Relaxed structures from a DFT study of Cd on Nb's site in Nb2O5 (C2/c)

They can include metastable forms and reference structures, such as a clean host or a free molecule. Learned potentials proposed many of the starting structures, and made any amorphous part.

A periodic cell (CdNb47O120, charge +2, atomic moments summing to 0.9 μB), relaxed in r2SCAN:
168
Lattice="-12.7944 0 -0.0595 -3.5454 7.3394 -10.813 -3.5454 -7.3394 -10.813" pbc="T T T"
O -10.26 -0.446 -19.595
O -12.745 0.283 -19.166
O -15.663 -0.26 -18.765
O -11.77 -2.086 -18.263
O -18.102 0.352 -18.03
O -8.162 -0.454 -17.659
Nb -9.927 -1.227 -17.55
Nb -6.364 -1.184 -17.551
Nb -16.262 1.344 -17.611
Nb -12.707 1.275 -17.626
O -14.483 2.028 -17.555
O -10.951 0.35 -16.959
O -17.336 2.836 -16.955
O -17.345 -2.081 -16.929
O -13.505 -0.283 -16.524
O -7.121 -2.723 -16.415
O -7.064 2.159 -16.426
O -9.926 2.725 -16.08
O -9.916 -2.164 -16
O -16.22 0.37 -15.995
O -12.461 -2.782 -15.556
O -12.441 2.074 -15.578
O -6.057 -0.374 -15.477
Nb -13.49 -1.203 -14.967
Nb -16.969 -1.091 -14.998
O -8.927 -4.462 -14.893
Nb -10.727 -3.704 -14.868
Nb -7.183 -3.737 -14.905
O -15.254 -1.996 -14.883
O -8.855 0.45 -14.907
Nb -10.637 1.21 -14.914
Nb -7.085 1.2 -14.881
O -15.27 2.915 -14.917
Nb -17.055 3.639 -14.894
Nb -13.481 3.629 -14.923
O -5.226 -2.798 -14.274
O -11.676 -0.354 -14.256
O -11.658 4.517 -14.261
O -5.256 2.073 -14.198
O -14.197 0.301 -13.775
O -14.169 5.139 -13.765
O -7.742 -2.179 -13.698
O -7.785 2.722 -13.712
O -14.253 -4.645 -13.624
O -17.069 -5.189 -13.354
O -10.62 2.157 -13.366
O -10.664 -2.701 -13.348
O -17.045 -0.328 -13.338
O -17.066 4.614 -13.349
O -13.18 -2.025 -12.925
O -13.152 2.789 -12.88
O -6.764 -4.518 -12.826
O -6.752 0.363 -12.817
O -6.793 5.275 -12.822
Nb -4.993 -3.434 -12.513
Nb -11.396 -6.125 -12.174
Nb -7.853 -6.081 -12.224
O -9.634 -5.334 -12.198
Nb -14.077 -3.485 -12.221
Nb -7.772 -1.159 -12.174
Nb -11.307 -1.094 -12.235
O -9.535 -0.395 -12.199
Nb -14.182 1.271 -12.22
Nb -4.965 1.278 -12.152
O -15.973 1.981 -12.222
Nb -11.361 3.698 -12.19
Nb -7.801 3.711 -12.174
O -9.57 4.438 -12.187
Nb -14.221 6.128 -12.207
Nb -5.01 6.154 -12.156
O -15.987 -3.07 -12.082
O -12.384 0.376 -11.564
O -12.371 5.212 -11.583
O -12.598 -4.626 -11.463
O -5.952 -2.118 -11.488
O -5.979 2.822 -11.501
O -14.891 -0.314 -11.072
O -14.937 4.553 -11.088
O -8.516 -2.674 -11.023
O -8.511 2.165 -11.013
O -8.503 7.092 -10.992
O -3.788 -5.49 -10.781
O -11.4 -2.158 -10.752
O -11.356 2.712 -10.652
O -11.331 -7.055 -10.628
O -4.854 -4.663 -10.644
O -4.959 0.293 -10.61
O -4.987 5.224 -10.59
O -13.815 6.824 -10.289
O -13.946 -2.875 -10.167
O -13.89 2.076 -10.165
O -7.534 -5.173 -10.143
O -7.473 -0.36 -10.139
O -7.506 4.526 -10.132
O -4.014 -6.576 -9.971
O -10.288 -4.383 -9.515
Nb -12.079 -3.636 -9.48
Nb -14.913 -1.236 -9.499
O -10.298 0.447 -9.498
Nb -12.083 1.201 -9.481
Nb -8.519 1.182 -9.478
Nb -14.915 3.63 -9.518
Nb -5.701 3.625 -9.456
O -10.347 5.308 -9.543
Nb -8.614 6.013 -9.494
Nb -12.173 6.078 -9.49
Nb -6.08 -6.167 -9.434
Nb -8.588 -3.53 -9.414
O -3.896 -1.972 -9.436
Nb -5.666 -1.222 -9.438
O -3.912 2.919 -9.441
Cd -14.692 -6.234 -9.293
O -13.115 -0.353 -8.858
O -6.686 -2.79 -8.805
O -6.714 2.085 -8.802
O -13.104 4.491 -8.828
O -12.905 -5.158 -8.693
O -2.889 -4.522 -8.353
O -9.249 -2.073 -8.314
O -2.847 0.3 -8.31
O -9.25 2.716 -8.318
O -2.783 5.233 -8.328
O -5.692 -5.194 -7.96
O -12.016 -2.625 -7.971
O -5.677 -0.262 -7.896
O -12.078 2.149 -7.93
O -5.693 4.585 -7.901
O -8.185 -4.502 -7.471
O -14.572 -2.07 -7.472
O -14.615 2.817 -7.452
O -8.208 0.384 -7.415
Nb -2.808 -3.655 -6.802
Nb -6.383 -3.566 -6.77
Nb -12.822 -1.163 -6.778
O -11.021 -0.395 -6.761
Nb -2.848 1.275 -6.761
Nb -12.811 3.704 -6.778
Nb -9.248 3.709 -6.787
O -11.026 4.44 -6.789
O -4.605 -2.895 -6.739
Nb -9.263 -1.101 -6.708
Nb -6.411 1.286 -6.739
O -4.623 2.011 -6.74
O -7.417 -2.062 -6.102
O -13.841 0.382 -6.138
O -7.443 2.823 -6.103
O -9.939 -2.713 -5.645
O -3.55 -0.282 -5.611
O -9.966 2.207 -5.566
O -12.795 -2.142 -5.246
O -6.414 0.296 -5.209
O -12.808 2.722 -5.239
O -2.512 -2.805 -4.683
O -8.937 -0.341 -4.731
O -2.547 2.1 -4.697
O -5.337 -1.99 -4.053
Nb -7.109 -1.271 -4.061
Nb -3.538 -1.283 -4.085
O -11.754 0.452 -4.089
Nb -13.536 1.177 -4.1
Nb -9.982 1.194 -4.046
O -1.775 -0.352 -3.39
O -8.185 2.113 -3.381
O -4.309 0.296 -2.934
O -7.137 -0.283 -2.508
O -9.654 0.351 -2.045
O -12.457 -0.475 -1.443
O -2.494 0.405 -0.701

A periodic cell (CdNb19O50, charge +3), relaxed in r2SCAN with forces of up to 0.62 eV/Å left:
70
Lattice="6.3972 -7.3394 0.0298 -7.8231 -2.4465 5.3619 -4.9713 -7.3394 -5.4214" pbc="T T T"
Nb -3.437 -10.971 -4.202
Nb -0.639 -13.617 -4.047
O -5.381 -6.947 -4.042
O -1.688 -10.174 -3.417
O -1.792 -15.013 -3.32
O -4.19 -9.443 -3.013
O -0.958 -7.553 -2.562
O -0.684 -12.509 -2.507
O -7.057 -9.982 -2.537
O -3.217 -11.834 -2.109
O 3.183 -9.442 -2.046
O -3.523 -6.677 -1.789
O -6.007 -12.36 -1.653
O -4.558 -5.657 -1.695
Nb -1.288 -11 -1.453
O 0.517 -10.314 -1.398
Nb -4.337 -8.702 -1.356
Nb -7.831 -8.481 -1.358
Nb -1.346 -5.995 -1.373
Nb -4.248 -13.115 -1.303
O -6.051 -7.795 -1.342
O 0.427 -5.328 -1.324
Nb 2.181 -6.138 -1.234
Nb 2.316 -10.722 -0.939
O -8.759 -12.023 -0.833
O -2.439 -9.401 -0.804
O 4.025 -6.948 -0.672
O -2.679 -14.389 -0.64
O -2.418 -4.473 -0.644
O -6.201 -14.59 -0.366
O 1.418 -2.819 -0.397
O -4.99 -10.157 -0.269
O -4.913 -5.27 -0.306
O 1.463 -7.588 -0.088
O -1.523 -11.967 0.091
O -1.428 -7.062 0.105
O -1.43 -2.177 0.146
O -7.765 -9.489 0.162
O -7.505 -14.314 0.311
O -10.232 -10.349 0.423
O -3.992 -7.761 0.617
O 2.605 -5.162 0.628
O -4.076 -12.655 0.663
O -3.954 -2.751 0.771
Cd -11.271 -8.549 0.981
Nb -8.618 -10.992 1.241
Nb -2.135 -8.695 1.191
O -6.766 -11.767 1.29
O -0.339 -9.373 1.289
O -6.755 -6.896 1.288
Nb -8.559 -6.145 1.306
O -0.226 -4.423 1.3
Nb -5.065 -11.021 1.41
Nb -1.984 -3.719 1.426
Nb -4.955 -6.354 1.515
Nb 1.302 -8.416 1.583
O -3.156 -10.157 1.975
O -3.081 -5.267 1.966
O -9.626 -7.563 2.055
O -5.596 -4.598 2.251
O -5.707 -9.506 2.517
O -2.175 -7.618 2.702
O 0.549 -7.08 2.722
O -8.499 -5.111 2.809
O -4.616 -7.008 3.332
O -4.624 -2.11 3.34
Nb -2.601 -6.105 3.888
Nb -5.555 -3.75 3.916
Nb -2.694 -10.928 4.029
O -0.938 -10.248 4.029

A periodic cell (CdNb47O120, charge +3), relaxed in r2SCAN:
168
Lattice="-12.7944 0 -0.0595 -3.5454 7.3394 -10.813 -3.5454 -7.3394 -10.813" pbc="T T T"
O -7.548 0.394 -20.221
O -10.295 -0.437 -19.608
O -12.785 0.299 -19.179
O -15.9 -0.224 -18.776
O -11.785 -2.107 -18.287
O -18.464 0.646 -18.015
O -6.69 1.644 -17.885
Nb -9.975 -1.219 -17.612
O -8.192 -0.514 -17.562
Nb -12.716 1.25 -17.638
Nb -16.262 1.353 -17.627
O -14.518 2.041 -17.59
Nb -6.479 -1.389 -17.489
O -17.371 -2.048 -16.989
O -10.973 0.356 -16.961
O -17.357 2.862 -16.913
O -13.513 -0.264 -16.528
O -7.039 2.052 -16.516
O -7.133 -2.824 -16.405
O -9.947 -2.195 -16.063
O -16.375 0.311 -16.11
O -9.884 2.725 -16.074
O -12.451 -2.793 -15.592
O -12.41 2.081 -15.57
O -6.103 -0.408 -15.512
O -15.221 -1.971 -15.007
Nb -16.989 -1.248 -14.956
Nb -13.442 -1.224 -14.989
O -8.864 -4.453 -14.856
Nb -10.661 -3.705 -14.906
O -8.829 0.461 -14.913
Nb -10.651 1.225 -14.907
O -15.207 2.871 -14.875
Nb -16.939 3.617 -14.863
Nb -13.416 3.66 -14.913
Nb -7.075 -3.813 -14.789
Nb -7.056 1.019 -14.658
O -11.64 -0.36 -14.256
O -11.629 4.527 -14.252
O -5.251 -2.805 -14.208
O -5.252 2.109 -14.212
O -14.166 0.279 -13.786
O -7.763 2.76 -13.824
O -14.16 5.138 -13.768
O -7.784 -2.173 -13.734
O -14.266 -4.663 -13.608
O -17.082 -5.15 -13.504
O -10.637 -2.71 -13.377
O -17.041 -0.222 -13.443
O -10.599 2.152 -13.355
O -17.01 4.646 -13.364
O -13.142 -2.068 -12.956
O -13.102 2.793 -12.873
O -6.741 -4.511 -12.818
O -6.768 0.343 -12.84
O -6.772 5.293 -12.839
O -15.952 -2.618 -12.462
Nb -4.754 -3.632 -12.291
Nb -14.111 1.26 -12.25
Nb -11.414 -6.097 -12.174
O -9.622 -5.301 -12.163
Nb -14.171 -3.43 -12.249
Nb -11.258 -1.139 -12.224
O -9.495 -0.471 -12.154
Nb -4.871 1.292 -12.159
O -15.911 2.008 -12.198
Nb -11.316 3.713 -12.172
Nb -7.752 3.699 -12.24
O -9.529 4.43 -12.2
Nb -14.205 6.132 -12.206
Nb -7.843 -5.97 -12.067
Nb -7.722 -1.33 -12.124
Nb -4.952 6.194 -12.15
O -12.349 0.36 -11.571
O -5.974 2.803 -11.552
O -12.345 5.224 -11.569
O -12.623 -4.634 -11.467
O -5.94 -2.176 -11.53
O -16.216 -4.8 -11.133
O -14.87 -0.288 -11.095
O -8.483 2.143 -11.08
O -14.915 4.554 -11.093
O -8.551 -2.764 -11.029
O -8.49 7.093 -11.022
O -11.434 -2.212 -10.745
O -4.932 0.257 -10.663
O -11.345 -7.017 -10.623
O -11.324 2.715 -10.644
O -4.982 5.177 -10.64
O -4.734 -4.517 -10.455
O -13.814 6.847 -10.311
O -7.449 -5.185 -10.169
O -13.995 -2.881 -10.217
O -7.44 -0.385 -10.154
O -13.86 2.061 -10.177
O -7.504 4.511 -10.17
Cd -14.881 -6.048 -9.765
Nb -14.907 3.588 -9.552
Nb -5.676 -6.307 -9.459
O -10.326 -4.439 -9.495
Nb -12.114 -3.714 -9.513
O -3.863 -1.997 -9.505
Nb -5.654 -1.274 -9.471
Nb -14.906 -1.216 -9.54
O -10.277 0.432 -9.513
Nb -12.051 1.182 -9.5
Nb -8.488 1.171 -9.54
O -3.907 2.9 -9.475
Nb -5.697 3.622 -9.487
O -10.35 5.391 -9.532
Nb -8.566 6.024 -9.519
Nb -12.198 6.092 -9.517
Nb -8.538 -3.708 -9.443
O -13.107 4.49 -8.859
O -6.702 -2.802 -8.835
O -13.084 -0.381 -8.846
O -6.701 2.065 -8.846
O -13.201 -5.116 -8.719
O -9.237 -2.145 -8.354
O -2.835 0.277 -8.325
O -9.223 2.686 -8.349
O -2.795 5.177 -8.31
O -12.054 -2.674 -8.003
O -12.065 2.141 -7.952
O -5.717 -5.19 -7.94
O -5.637 -0.298 -7.936
O -5.689 4.573 -7.934
O -8.2 -4.503 -7.459
O -14.593 -2.122 -7.524
O -8.17 0.35 -7.466
O -14.604 2.796 -7.478
O -4.489 -3.016 -6.885
Nb -6.342 -3.685 -6.834
Nb -12.689 -1.163 -6.824
Nb -9.137 -1.199 -6.792
Nb -6.397 1.26 -6.791
Nb -2.836 1.263 -6.78
O -4.607 1.983 -6.785
Nb -12.791 3.711 -6.835
Nb -9.238 3.673 -6.816
O -11.014 4.433 -6.847
O -10.951 -0.445 -6.749
Nb -2.706 -3.386 -6.411
O -13.798 0.349 -6.177
O -7.385 -2.097 -6.144
O -7.425 2.79 -6.128
O -9.917 -2.733 -5.651
O -3.516 -0.308 -5.609
O -9.964 2.199 -5.586
O -12.817 -2.181 -5.291
O -12.798 2.727 -5.297
O -6.371 0.284 -5.246
O -8.896 -0.334 -4.739
O -2.535 2.049 -4.736
O -2.567 -2.779 -4.647
Nb -13.474 1.12 -4.203
O -5.314 -1.97 -4.074
Nb -7.11 -1.238 -4.078
O -11.705 0.428 -4.103
Nb -9.928 1.203 -4.057
Nb -3.631 -1.06 -3.942
O -1.719 -0.357 -3.39
O -8.164 2.125 -3.399
O -4.285 0.402 -2.892
O -7.103 -0.256 -2.528
O -9.618 0.339 -2.054
O -12.417 -0.421 -1.395
O -2.426 0.425 -0.691

A periodic cell (CdNb19O50, charge +3), relaxed in HSE06 with forces of up to 0.11 eV/Å left:
70
Lattice="6.3972 -7.3394 0.0298 -7.8231 -2.4465 5.3619 -4.9713 -7.3394 -5.4214" pbc="T T T"
Nb -3.385 -10.995 -4.15
O -5.521 -6.969 -4.078
Nb -0.741 -13.624 -4.034
Cd -3.531 -6.318 -3.981
O 1.221 -10.819 -3.587
O -1.664 -10.173 -3.418
O -1.776 -15.063 -3.263
O -4.146 -9.509 -2.914
O -0.701 -12.504 -2.568
O -7.063 -10.077 -2.591
O -0.794 -7.591 -2.625
O -3.211 -11.885 -2.097
O 3.18 -9.537 -1.968
O -3.24 -7.023 -1.863
O -6.013 -12.842 -1.416
Nb -1.3 -11.027 -1.39
Nb -7.783 -8.579 -1.362
Nb -4.18 -8.582 -1.387
Nb -1.443 -6.082 -1.384
O 0.377 -5.495 -1.37
Nb -4.114 -13.224 -1.307
O -6.03 -7.958 -1.343
Nb 2.174 -6.093 -1.331
O 0.46 -10.317 -1.24
Nb 2.248 -10.768 -0.882
O -8.781 -12.017 -0.839
O -2.411 -9.51 -0.725
O 3.971 -7.039 -0.688
O -2.433 -4.54 -0.651
O -2.615 -14.462 -0.627
O -4.902 -5.219 -0.254
O 1.469 -2.781 -0.257
O -4.895 -10.137 -0.15
O 1.49 -7.553 -0.005
O -7.589 -14.44 0.129
O -1.506 -12.037 0.056
O -7.693 -9.657 0.087
O -1.41 -7.08 0.131
O -1.398 -2.214 0.134
O -10.217 -10.336 0.463
O -4.012 -12.668 0.648
O 2.544 -5.192 0.602
O -6.368 -14.133 0.743
O -3.946 -7.737 0.681
O -3.939 -2.741 0.75
Nb -8.663 -10.982 1.229
Nb -2.083 -8.575 1.234
O -6.78 -6.863 1.246
Nb -5.016 -6.229 1.233
O -6.679 -11.952 1.271
O -0.339 -9.304 1.35
Nb -8.577 -6.191 1.339
Nb -1.914 -3.686 1.336
Nb -4.785 -10.938 1.41
O -0.216 -4.393 1.377
Nb 1.343 -8.423 1.545
O -3.042 -5.261 1.941
O -3.125 -10.18 2.007
O -9.602 -7.591 2.083
O -5.575 -4.711 2.435
O -5.705 -9.634 2.564
O 0.658 -7.108 2.731
O -2.128 -7.695 2.787
O -8.531 -5.116 2.766
O -4.614 -7.075 3.312
O -4.622 -2.179 3.368
Nb -2.821 -6.005 3.705
Nb -5.62 -3.707 3.932
Nb -2.761 -10.957 4.045
O -1.006 -10.326 4.044

A periodic cell (CdNb19O50, charge +2, net moment 1 μB), relaxed in HSE06 with forces of up to 0.56 eV/Å left:
70
Lattice="6.3972 -7.3394 0.0298 -7.8231 -2.4465 5.3619 -4.9713 -7.3394 -5.4214" pbc="T T T"
O 0.997 -13.83 -4.509
Nb -1.122 -13.489 -4.024
Nb -3.614 -10.834 -4.027
Cd -3.221 -6.312 -3.813
O -1.698 -10.161 -3.378
O -1.75 -15.068 -3.308
O -4.199 -9.39 -2.895
O 2.162 -11.918 -2.838
O -0.734 -12.542 -2.585
O -7.114 -10.049 -2.574
O -0.791 -7.598 -2.566
O -3.245 -11.848 -2.116
O 3.223 -9.441 -2.006
O -3.211 -7.029 -1.741
Nb -4.089 -13.303 -1.4
Nb 2.217 -11.028 -1.36
Nb -1.342 -10.902 -1.374
O -6.038 -7.883 -1.383
Nb 2.202 -6.093 -1.391
O -5.982 -12.934 -1.291
O 0.41 -10.305 -1.32
Nb -7.822 -8.589 -1.346
Nb -4.242 -8.502 -1.253
Nb -1.356 -6.073 -1.259
O 0.426 -5.454 -1.273
O -8.706 -12.016 -0.741
O -2.414 -9.463 -0.686
O 3.959 -6.958 -0.671
O -2.389 -4.523 -0.666
O -2.614 -14.446 -0.632
O -4.899 -5.163 -0.159
O 1.444 -2.74 -0.207
O -4.906 -10.099 -0.145
O 1.526 -7.574 -0.053
O -1.477 -12.01 0.019
O -6.621 -15.245 0.082
O -7.699 -14.47 0.12
O -7.773 -9.539 0.13
O -1.401 -2.068 0.136
O -1.379 -7.062 0.226
O -10.176 -10.343 0.467
O -3.992 -12.677 0.647
O -3.941 -7.705 0.719
O 2.438 -5.161 0.711
O -3.918 -2.759 0.708
Nb -2.106 -3.515 1.244
O -6.725 -11.723 1.318
Nb -8.546 -11.059 1.327
Nb -4.972 -11.099 1.343
O -0.367 -9.307 1.327
Nb -2.162 -8.599 1.336
O -6.745 -6.815 1.256
Nb -8.549 -6.124 1.324
Nb -5.022 -6.144 1.323
Nb 1.375 -8.632 1.38
O -0.35 -4.291 1.358
O -3.172 -10.124 2.008
O -3.032 -5.217 1.952
O -9.326 -7.583 2.139
O -5.677 -9.545 2.52
O -5.55 -4.672 2.538
O 0.766 -7.109 2.643
O -8.49 -5.056 2.763
O -2.114 -7.683 2.862
O -4.582 -7.017 3.344
O -4.641 -2.137 3.371
Nb -2.807 -5.91 3.678
Nb -2.859 -10.932 3.944
O -1.043 -10.295 4.01
Nb -5.682 -3.626 4.034

A periodic cell (CdNb19O50, charge +1), relaxed in HSE06 with forces of up to 0.51 eV/Å left:
70
Lattice="6.3972 -7.3394 0.0298 -7.8231 -2.4465 5.3619 -4.9713 -7.3394 -5.4214" pbc="T T T"
O 1.006 -14.272 -4.51
Nb -0.877 -13.418 -4.099
Nb -3.576 -10.928 -4.077
Cd -3.313 -6.137 -3.899
O -1.723 -14.974 -3.367
O -1.696 -10.115 -3.393
O -4.174 -9.44 -2.887
O 2.078 -11.871 -2.82
O -0.687 -12.488 -2.597
O -7.129 -10.022 -2.564
O -0.748 -7.55 -2.55
O -3.211 -11.817 -2.115
O 3.168 -9.453 -2.006
O -3.199 -7.005 -1.826
Nb -4.052 -13.274 -1.389
Nb -1.351 -10.889 -1.403
Nb -7.788 -8.511 -1.382
O -6.017 -7.827 -1.41
Nb 2.161 -6.082 -1.373
O -5.926 -12.929 -1.251
Nb 2.153 -11.066 -1.298
O 0.39 -10.26 -1.293
Nb -4.217 -8.492 -1.34
Nb -1.393 -6.065 -1.274
O 0.394 -5.418 -1.264
O -8.763 -11.909 -0.806
O -2.408 -9.426 -0.693
O 3.893 -6.995 -0.713
O -2.441 -4.537 -0.652
O -2.582 -14.392 -0.61
O -6.226 -16.353 -0.375
O -4.927 -10.07 -0.206
O 1.434 -2.706 -0.188
O 1.464 -7.585 -0.086
O -4.926 -5.167 -0.134
O -1.471 -11.968 0.018
O -7.861 -14.392 0.094
O -7.765 -9.467 0.096
O -1.494 -2.17 0.126
O -1.407 -7.052 0.205
O -10.166 -10.269 0.537
O -3.971 -12.615 0.669
O -3.953 -7.689 0.695
O 2.452 -5.201 0.711
O -3.943 -2.75 0.739
O -6.739 -11.675 1.26
Nb -8.567 -10.992 1.329
Nb -4.993 -11.034 1.289
Nb -2.149 -8.627 1.324
O -6.723 -6.748 1.317
O -0.358 -9.257 1.385
Nb 1.426 -8.576 1.389
Nb -4.935 -6.164 1.37
Nb -8.506 -6.051 1.359
O -0.358 -4.283 1.377
Nb -2.186 -3.677 1.367
O -3.185 -10.098 1.972
O -3.11 -5.227 2.016
O -9.347 -7.494 2.139
O -5.692 -9.535 2.515
O -5.602 -4.613 2.551
O 0.775 -7.076 2.658
O -2.151 -7.615 2.816
O -8.415 -4.94 2.79
O -4.649 -7.012 3.354
O -4.639 -2.083 3.384
Nb -3.054 -11.046 4.009
Nb -2.762 -6.141 4.003
Nb -5.456 -3.67 4.067
O -1.087 -10.161 4.236

A periodic cell (CdNb19O50, net moment 1 μB), relaxed in HSE06 with forces of up to 0.51 eV/Å left:
70
Lattice="6.3972 -7.3394 0.0298 -7.8231 -2.4465 5.3619 -4.9713 -7.3394 -5.4214" pbc="T T T"
O 0.939 -14.042 -4.338
Nb -0.994 -13.374 -4.051
Nb -3.592 -10.903 -4.061
Cd -3.184 -6.134 -3.916
O -1.737 -14.984 -3.361
O -1.71 -10.139 -3.387
O -4.192 -9.419 -2.884
O 2.125 -11.85 -2.846
O -7.128 -10.031 -2.571
O -0.76 -7.598 -2.579
O -0.744 -12.493 -2.531
O -3.249 -11.816 -2.089
O 3.215 -9.433 -2.014
O -3.204 -7.005 -1.824
Nb -4.1 -13.284 -1.391
Nb -1.345 -10.875 -1.382
Nb -7.807 -8.543 -1.389
O -6.032 -7.854 -1.402
Nb 2.185 -6.107 -1.384
Nb 2.217 -11.001 -1.347
O 0.408 -10.278 -1.298
Nb -4.223 -8.484 -1.318
Nb -1.373 -6.081 -1.295
O 0.409 -5.449 -1.275
O -5.956 -12.971 -1.229
O -8.749 -11.905 -0.814
O -2.413 -9.423 -0.707
O 3.922 -6.983 -0.694
O -2.405 -4.53 -0.674
O -2.596 -14.411 -0.638
O -4.901 -10.081 -0.169
O -4.882 -5.153 -0.16
O 1.46 -2.75 -0.2
O 1.479 -7.597 -0.098
O -6.244 -15.965 -0.012
O -1.476 -11.951 0.039
O -7.784 -9.481 0.103
O -1.438 -2.139 0.122
O -8.009 -14.323 0.163
O -1.399 -7.059 0.194
O -10.186 -10.324 0.488
O -3.976 -12.656 0.654
O -3.931 -7.693 0.695
O 2.36 -5.211 0.728
O -3.921 -2.744 0.73
O -6.731 -11.676 1.267
Nb -4.964 -11.071 1.319
Nb -8.569 -11.034 1.285
O -0.353 -9.254 1.346
Nb -2.158 -8.598 1.346
O -6.693 -6.762 1.271
Nb -8.487 -6.098 1.313
Nb -4.923 -6.123 1.342
Nb -2.179 -3.676 1.345
Nb 1.414 -8.591 1.38
O -0.364 -4.288 1.386
O -3.168 -10.114 1.973
O -3.075 -5.231 2
O -9.272 -7.57 2.132
O -5.681 -9.544 2.507
O -5.558 -4.646 2.524
O 0.766 -7.08 2.64
O -2.155 -7.634 2.839
O -8.509 -5.074 2.761
O -4.639 -7.025 3.354
O -4.645 -2.087 3.363
Nb -2.88 -10.969 4.014
O -1.035 -10.407 3.952
Nb -5.629 -3.62 4.021
Nb -2.84 -6.109 4.051

A periodic cell (CdNb19O50, charge -1), relaxed in HSE06 with forces of up to 0.15 eV/Å left:
70
Lattice="6.3972 -7.3394 0.0298 -7.8231 -2.4465 5.3619 -4.9713 -7.3394 -5.4214" pbc="T T T"
O 0.69 -14.49 -4.263
Nb -0.773 -13.494 -4.112
Nb -3.507 -11.035 -4.046
Cd -3.758 -6.458 -4.022
O -1.832 -15.017 -3.357
O -1.68 -10.122 -3.407
O 2.932 -11.825 -2.844
O -4.193 -9.516 -2.826
O -0.812 -7.485 -2.678
O -0.618 -12.544 -2.576
O -7.145 -10.009 -2.629
O -3.102 -11.869 -2.05
O 3.175 -9.358 -1.959
O -3.243 -7.05 -1.858
Nb -1.489 -11.042 -1.468
O 0.491 -10.466 -1.503
O -6.081 -12.695 -1.401
Nb -7.83 -8.486 -1.411
O -6.026 -7.882 -1.375
Nb 2.087 -6.044 -1.363
O 0.281 -5.444 -1.39
Nb -4.249 -8.572 -1.303
Nb -1.51 -6.134 -1.293
Nb -4.368 -13.577 -1.22
Nb 2.245 -10.859 -1.157
O -8.803 -11.947 -0.793
O -2.378 -9.475 -0.694
O 3.843 -6.987 -0.721
O -2.425 -14.343 -0.632
O -2.422 -4.587 -0.556
O -4.99 -14.925 -0.333
O -4.918 -5.203 -0.182
O -4.914 -10.047 -0.105
O 1.401 -7.61 -0.149
O 1.45 -2.749 -0.125
O -7.792 -9.521 0.04
O -7.843 -14.432 0.089
O -1.396 -11.904 0.149
O -1.466 -2.238 0.097
O -1.412 -7.091 0.186
O -10.205 -10.321 0.477
O -3.934 -12.519 0.637
O -3.955 -2.782 0.602
O -3.949 -7.698 0.709
O 2.379 -5.234 0.65
Nb -8.586 -10.999 1.238
O -6.731 -11.694 1.287
Nb -2.151 -8.655 1.346
O -6.805 -6.774 1.329
Nb -4.967 -6.153 1.327
Nb -8.515 -5.947 1.269
Nb -5 -11.039 1.394
O -0.36 -9.274 1.374
Nb 1.382 -8.45 1.421
O -0.333 -4.346 1.405
Nb -2.11 -3.738 1.366
O -3.157 -5.247 1.993
O -3.157 -10.112 2.052
O -9.918 -7.309 2.254
O -5.714 -9.504 2.517
O 0.703 -7.018 2.51
O -5.619 -4.669 2.527
O -2.158 -7.623 2.81
O -8.533 -5.028 2.779
O -4.695 -7.026 3.347
O -4.666 -2.117 3.346
Nb -2.836 -6.105 4.008
Nb -5.635 -3.63 4.02
Nb -2.842 -10.887 4.12
O -1.028 -10.319 4.052

A periodic cell (CdNb19O50, charge -3), relaxed in HSE06 with forces of up to 0.14 eV/Å left:
70
Lattice="6.3972 -7.3394 0.0298 -7.8231 -2.4465 5.3619 -4.9713 -7.3394 -5.4214" pbc="T T T"
Nb -0.7 -13.518 -4.076
O -5.562 -7.015 -4.08
Nb -3.533 -11.076 -4.032
Cd -3.559 -6.2 -4.001
O -1.775 -15.033 -3.364
O -1.716 -10.131 -3.426
O 2.079 -11.82 -2.787
O -4.211 -9.497 -2.839
O -0.703 -12.498 -2.559
O -7.12 -10.034 -2.611
O -0.763 -7.597 -2.586
O -3.201 -11.842 -2.067
O 3.17 -9.406 -1.996
O -3.224 -7.027 -1.861
O -6.074 -12.68 -1.432
Nb -1.477 -11.044 -1.405
Nb -7.825 -8.509 -1.395
Nb -1.467 -6.073 -1.352
Nb -4.338 -13.547 -1.32
Nb 2.104 -10.93 -1.313
O 0.318 -10.296 -1.327
Nb -4.224 -8.541 -1.334
O -6.031 -7.895 -1.34
Nb 2.145 -6.074 -1.336
O 0.358 -5.463 -1.323
O -8.794 -11.949 -0.785
O -2.399 -14.328 -0.683
O -2.441 -9.444 -0.675
O 3.93 -7 -0.69
O -2.449 -4.549 -0.687
O -4.97 -14.925 -0.458
O 1.469 -7.645 -0.16
O -4.92 -10.053 -0.116
O -4.94 -5.138 -0.128
O 1.459 -2.741 -0.108
O -7.824 -14.436 0.085
O -1.441 -11.939 0.127
O -7.812 -9.514 0.073
O -1.429 -7.062 0.14
O -1.468 -2.193 0.094
O -10.202 -10.313 0.511
O -3.958 -12.583 0.673
O -3.952 -7.668 0.712
O 2.388 -5.232 0.652
O -3.938 -2.757 0.726
O -6.738 -11.681 1.277
Nb -8.593 -11.032 1.288
Nb -2.146 -8.615 1.307
O -6.743 -6.771 1.326
Nb -8.564 -6.144 1.311
O -0.375 -4.313 1.333
Nb -2.179 -3.695 1.338
Nb -4.979 -11.067 1.355
O -0.355 -9.231 1.38
Nb 1.439 -8.535 1.389
Nb -4.967 -6.135 1.355
O -3.149 -10.107 2.006
O -3.141 -5.232 1.988
O -9.408 -7.605 2.064
O -5.665 -9.523 2.541
O 0.767 -6.994 2.452
O -5.613 -4.661 2.582
O -2.162 -7.601 2.787
O -8.553 -5.096 2.772
O -4.661 -7.024 3.36
O -4.661 -2.112 3.375
Nb -2.863 -10.965 4.027
O -1.058 -10.339 4.047
Nb -2.824 -6.094 4.018
Nb -5.66 -3.623 4.08
